Computed values

With WC, we obtain for ordered In0.25Ga0.75Se0.75S0.25 (P3m1, #156) a calculated Eg^dir of 0.585 eV. Calculations on SnGeSi12 (R3m) with GFN1-xTB (tight binding) (remark: doubtful: the gap is so narrow that the bands may be crossed or inverted) yield a calculated Eg^dir of 0.599 eV. With PBEsol, we obtain for GaB4N5 (R3m, #160) (-1% equibiaxial strain in (10-10)) a calculated Eg^dir of 2.968 eV. Calculations on KLaTi2O6 (P4/mmm) with r2SCAN yield a calculated Eg^dir of 2.669 eV. Calculations on PbCd2SeTe2 (Imm2, #44) with PW91 yield a calculated Eg^dir of 1.109 eV. Calculations on tetragonal BaTiO3 (P4mm) with GW (G0W0@PBE) yield a calculated Eg^dir of 3.669 eV. When it is measured, the smallest direct gap is 3.13 eV (tetragonal, single crystal, 298 K, from k^2 extrapolation, optical absorption edge). With HSE06+D3(BJ), we obtain for Bi2TaPO8 (Cm, #8) a calculated Eg^dir of 4.365 eV. With HSE03, we obtain for K2As2SnS6 (P-3, #147) (ε_[11-20] = -1.5%, uniaxial) a calculated Eg^dir of 2.336 eV. Calculations on Mg2AsI (R3m, #160) (+3% biaxial (0001) strain at constant perpendicular cell length) with r²SCAN+D3(BJ) yield a calculated Eg^dir of 1.183 eV. Calculations on InGaP2 (P3m1) with TASK yield a calculated Eg^dir of 1.554 eV. When InGaP2 (alloy, F-43m) is measured, the band gap is 1.9 eV (295 K). Calculations on Sn2OH2 (C2/m, #12) with HSE06@PBE yield a calculated Eg^dir of 0.784 eV. With PBE+D3(BJ), we obtain for Sb2CO5 (Imm2) (at 4.5 GPa) a calculated Eg^dir of 1.466 eV. Calculations on β-InSe with rSCAN yield a calculated Eg^dir of 0.826 eV. As measured, it has a band gap of 1.34 eV (as the energy of the lowest free exciton, at 17 K, by optical absorption, on a single crystal). Calculations on Sn9Pb3O16 (C222, #21) with PW91 yield a calculated Eg^dir of 0.393 eV. Calculations on Ge3Si3N8 (P-6) (+2% uniaxial strain along [0001]) with HSE06@PBE yield a calculated Eg^dir of 4.279 eV. With LAK, we obtain for ordered In0.5Ga0.5P0.5As0.5 (P-4m2, #115) (+1.5% biaxial (001) strain at constant perpendicular cell length) a calculated Eg^dir of 0.841 eV. Calculations on cubic BaZrO3 (Pm-3m) with HSE06 yield a calculated Eg^dir of 4.989 eV. Measurements on it find a smallest direct gap of 5.3 eV (cubic perovskite, Γ-Γ). With HSE06@PBE, we obtain for GaP (R-3m, #166) (+1.5% biaxial (0001) strain at constant perpendicular cell length) a calculated Eg^dir of 1.805 eV. Experimentally, unstrained GaP (F-43m) has a smallest direct gap of 2.9 eV (0 K). With r2SCAN, we obtain for CaRh2O4 (Fd-3m) a calculated Eg^dir of 1.725 eV. With B3LYP, we obtain for ordered InP0.5Sb0.5 (P3m1, #156) (ε = +1.5% along [0001], all other strain components zero) (remark: doubtful: the k-mesh, or the interpolation on it, may be too coarse) a calculated Eg^dir of 0.529 eV. Calculations on Mg4HfSnO8 (P2/m, #10) with HSE06 yield a calculated Eg^dir of 5.257 eV. With revPBE+D3, we obtain for ice VIII (H2O) (I41/amd, #141) (-1% equibiaxial strain in (001)) a calculated Eg^dir of 6.080 eV. Experimentally, unstrained H2O (ice, P63/mmc) has an optical gap of 7.4 eV (ultraviolet absorption edge). With HSE06, we obtain for ordered TiPtSi0.5Ge0.5 (P-4m2, #115) (ε_[100] = -1.2%, uniaxial) a calculated Eg^dir of 1.610 eV. Calculations on BaCl2 (P-3m1, #164) with TPSS yield a calculated Eg^dir of 5.574 eV. Calculations on Cd3ZnSSe3 (Pm) (+2.4% biaxial strain in the (001) plane, other dimensions held) with PW91 yield a calculated Eg^dir of 0.463 eV. Calculations on wurtzite GaN (-1.5% equibiaxial strain in (11-20)) with GW (G0W0@PBE) yield a calculated Eg^dir of 3.187 eV. When unstrained GaN (hexagonal, P63mc) is measured, the band gap is 3.4 eV. With HSE06@PBE, we obtain for ordered ZnS0.25Se0.5Te0.25 (Amm2, #38) a calculated Eg^dir of 1.675 eV. With HSEsol, we obtain for 2H delafossite CuGaO2 (+1.5% equibiaxial strain in (0001)) a calculated Eg^dir of 3.362 eV. As measured, unstrained CuGaO2 (Pna21) has a band gap of 1.47 eV (powder, diffuse reflectance absorption edge). Calculations on Sr2CaF6 (Immm, #71) (+2.4% equibiaxial strain in (001)) with r²SCAN+D3(BJ) yield a calculated Eg^dir of 7.692 eV. Calculations on ordered W0.5Mo0.5O3 (P21/m, #11) (ε_[001] = -3%, uniaxial) with HSE06@PBE yield a calculated Eg^dir of 3.601 eV. Calculations on BaCaF2Br2 (R3m) (on the lattice of BaCaF2I2) with PBE+D3 yield a calculated Eg^dir of 4.351 eV. Calculations on ordered Cd0.5Zn0.5Te (P-4m2, #115) (ε_[001] = +1.6%, uniaxial) with HSE06@PBE yield a calculated Eg^dir of 1.409 eV.